DFT results

[r²SCAN+D3(BJ)] PtTe (R-3m): lattice constant a = 3.963 Å, lattice constant c = 20.10 Å; vs observed: a = 3.953, c = 19.794 Å (single crystal, 200 K, single-crystal X-ray diffraction)
[r2SCAN meta-GGA] ZnAl2Te4 (P-42m), In substituting for Al, 1 in 8: lattice constant a = 5.979 Å, lattice constant c = 6.113 Å, mean distance from the doped site to its 4 nearest neighbours = 2.808 Å, change in volume per atom = 1.355 %
[DFT (PBEsol)] Li3UO4 (I4/mmm): lattice constant a = 4.442 Å, lattice constant c = 8.377 Å, density = 6.486 g/cm³, mean distance to the nearest neighbour = 2.071 Å, shortest distance between two atoms = 2.002 Å
[DFT (PBEsol)] Y4C2Te, (11-20)-cut slab, approximately 7 Å thick, indexed in the unit cell of the ordered structure: lattice constant a = 6.399 Å, lattice constant b = 13.37 Å, mean distance to the nearest neighbour = 2.401 Å, height between the outermost atoms = 6.639 Å
[r2SCAN meta-GGA] SrMgAgSn2 (I-4m2): lattice constant a = 4.643 Å, lattice constant c = 12.31 Å, density = 5.723 g/cm³, mean distance to the nearest neighbour = 2.988 Å, shortest distance between two atoms = 2.828 Å
[r2SCAN meta-GGA] Mg4In3 (P6_3/m), Cu_Mg defect (next to 9 In and 3 Mg), 1 in every 16 substituted: lattice constant a = 8.276 Å, lattice constant c = 5.313 Å, mean distance from the doped site to its 12 nearest neighbours = 3.116 Å, change in volume per atom = -2.031 %
[r2SCAN meta-GGA] YRuZn2 (I4/mmm): lattice constant a = 4.042 Å, lattice constant c = 8.192 Å, density = 7.957 g/cm³, mean distance to the nearest neighbour = 2.858 Å, shortest distance between two atoms = 2.858 Å
[r2SCAN meta-GGA] Ta3Nb2TiC6 (P-1), Si_C defect (next to 2 Nb, 3 Ta and 1 Ti), 1 in every 12 substituted: lattice constant a = 3.196 Å, lattice constant b = 5.521 Å, lattice constant c = 8.442 Å, mean distance from the doped site to its 6 nearest neighbours = 2.409 Å, change in volume per atom = 4.232 %